Calculated properties

At the HSE level, Ti6AgSb2 [P-62m] shows a V/N of 18.1 A^3/atom.
At the TM level, Mg2GeSe4 [Fd-3m, #227] (under 4.5 GPa pressure) shows a V/N of 21.3 A^3/atom.
According to MACE-MPA-0 (machine-learned potential), ilmenite CdSnO3 [R-3, #148] has a V/N of 13.5 A^3/atom.
According to r2SCAN+D3(BJ), KNaCa2Cl2Br4 [Amm2] has a V/N of 28.5 A^3/atom.
At the r2SCAN+D3(BJ)-ATM level, β-InSe [P63/mmc] (+1% uniaxial strain along [1-100]) shows a V/N of 30.0 A^3/atom.
At the MACE-MPA-0 (machine-learned potential) level, HfTaNiSi3 [Amm2, #38] shows a V/N of 15.1 A^3/atom.
At the GGA-PBEsol level, Ti2WRu [Fm-3m, #225] shows a V/N of 14.8 A^3/atom.
Measurements on Ti3Ir (Pm-3n) find a volume of 15.64 Å³/atom (diffraction). According to GGA-PBEsol, A15 Ti3Ir [Pm-3n] has a V/N of 15.2 A^3/atom.
According to DFT-LDA, TlIrS2 [R-3m] has a V/N of 19.4 A^3/atom.
At the LAK level, KNCO [R3m, #160] shows a V/N of 18.9 A^3/atom.
According to HSE12s, stannite Cu2CdGeSe4 [I-42m] (+0.8% uniaxial strain along [100]) has a V/N of 23.5 A^3/atom.
According to r²SCAN, Pt9MgAl2 [P-3m1, #164] has a V/N of 14.9 A^3/atom.
At the rev-vdW-DF2 level, AuInS2 [Pmn21, #31] shows a V/N of 25.2 A^3/atom.
According to DFT-LDA, AlSiSe [R-3m, #166] has a V/N of 23.0 A^3/atom.
According to GGA-PBEsol, CaNi4S8 [R-3m] has a V/N of 19.2 A^3/atom.
According to GGA-PBEsol, TiV2Mo [F-43m, #216] has a V/N of 14.2 A^3/atom.
According to r²SCAN, GaAsSe3Te [P1, #1] has a V/N of 33.3 A^3/atom.
At the GGA-PBEsol level, Sc2Se3 [Immm, #71] (-0.5% [010] uniaxial strain) shows a V/N of 23.4 A^3/atom.
According to r²SCAN, TiTa3Si2 [Fmm2, #42] has a V/N of 15.8 A^3/atom.
When CoSn2 (I4/mcm) is measured, the volume is 18.42 Å³/atom (diffraction). According to HSE, CoSn2 [Fm-3m] has a V/N of 18.9 A^3/atom.
Experiment gives unstrained HgSe (F-43m) a volume of 28.15 Å³/atom (diffraction). According to Stillinger-Weber (force field), zinc-blende HgSe (-1% equibiaxial strain in (111)) has a V/N of 27.8 A^3/atom.
At the rev-vdW-DF2 level, CdI2-type NiO2 shows a V/N of 9.8 A^3/atom.
Measurements on unstrained Bi2Se3 (R-3m) find a volume of 28.38 Å³/atom (diffraction). According to PET-OMAD-S+D3(BJ) (machine-learned potential), paraguanajuatite (Bi2Se3) (+2.4% [11-20] uniaxial strain) has a V/N of 26.7 A^3/atom.
At the HSE level, Fe2Al3 [P-3m1, #164] shows a V/N of 15.2 A^3/atom.